Calculated properties

r2SCAN+rVV10 predicts that As4BeSn2Zn [I-4] has an atomic volume of 23.4 Å3/atom.
DFT (r2SCAN) predicts that BO3PSr3 [P6_3/mmc] has an atomic volume of 19.1 Å3/atom. In the lab, it shows a volume of 19.02 Å³/atom (diffraction).
DFT (r2SCAN) predicts that Al3Co4Si [P4/mmm] has a current spin polarization (I_maj − I_min)/(I_maj + I_min) of 33 %, a smallest principal plasma frequency of 4.40 eV, a maximum directional plasma frequency ω_p,max of 4.59 eV, a ρλ of 14.3 10⁻¹⁶ Ω m², a ρλ figure of merit along the optimum axis of 14.3 10⁻¹⁶ Ω m² and a resistivity–mean free path product along the least favorable axis of 14.4 10⁻¹⁶ Ω m².
DFT (r2SCAN) predicts that a neutral nickel vacancy in Ni5Pt4 [I4/mmm] (Ni-rich) has an energy of formation of 1.23 eV.